Computed values

Experimentally, MgO2 (Pa-3) has an optical gap of 4.41 eV (nanostructure, UV-Vis absorption). HSE06+SOC predicts that a Re-for-Mg substitution in cubic MgO$_{2}$ (1 of 8 replaced) (remark: doubtful: the cells may be in different spin or electronic states, so their differences needn't come from the stated change) has a computed widest gap near the Fermi level of 1.140 eV.
DFT (r2SCAN) predicts that a (1 1 0) slab of Zn$_{2}$ZrGe$_{2}$ (zinc zirconium germanide) [Cmcm] (11.2-Å-thick slab) has a work function of 4.6 eV.
DFT (PBEsol) gives Ac$_{2}$Cu$_{2}$O$_{5}$ (actinium copper oxide) [C2/m] a volume of 15 Å³/atom.
r2SCAN+SOC predicts that a neutral Se-on-S antisite in Pb3CdSSe3 [P1] (32-atom cell, from the pure elements) (remark: doubtful: it includes the strain energy of another functional's geometry) has a defect formation energy of 0.0 eV.
DFT (PBEsol) gives a neutral missing Se atom (next to 1 Sn and 2 Ti) in a sheet of ZrTi$_{2}$SnSe$_{8}$ (zirconium titanium tin selenide) (supercell size: 24 atoms) (remark: doubtful) an ionization energy of 5.6 eV.
HSE06+D3(BJ) gives an O-for-S substitution (site 2 of 3) in In$_{6}$TeS$_{3}$Se$_{2}$ [P3m1] (1 of 9 replaced) a computed widest gap near the Fermi level of 0.583 eV and a computed gap between filled and empty levels of 0.583 eV.
HISS gives neutral antisite Pd on the In sublattice (8-fold site) in Mg-Pd-In compound MgPd$_{4}$In$_{3}$ [I4/mmm] (supercell size: 32 atoms) a density of states within about 0.4 eV of the Fermi level of 0.274 states/eV per atom.
hybrid DFT (HSE06) predicts that a neutral missing Cu atom (site 2 of 3) in Ag-Cu compound AgCu$_{2}$ [C2/m] (36-atom cell, Ag-rich growth conditions) (remark: doubtful: it includes the strain energy of another functional's geometry) has a defect formation energy of 0.7 eV.
DFT (PBEsol) predicts that a (0 1 0) slab of Fe$_{2}$Hf$_{3}$Si$_{4}$ (iron hafnium silicide) [C2/m] (3.9-Å-thick slab) has a work function of 4.5 eV.
PET-OMat-S (machine-learned potential) predicts that Pb2Sn2S2TeSe [C2/m] (remark: doubtful: the cells may differ in a second way, such as a distortion that only some of them made, so their differences needn't come from the stated change) has a volume of 29 Å³/atom.
r2SCAN-L gives SrBiCuS2Se [Cmcm] (remark: doubtful: it includes the strain energy of another functional's geometry) an energy of formation of -1.0 eV/atom.
rev-vdW-DF2 predicts that an Al-for-Ge substitution in PtNi$_{3}$GeSi$_{3}$ [R3] (1 of 4 replaced) (remark: doubtful: the average over energy may be far from the value at the Fermi level itself, and can even change the other way) has a density of states within about 0.4 eV of the Fermi level of 0.386 states/eV per atom.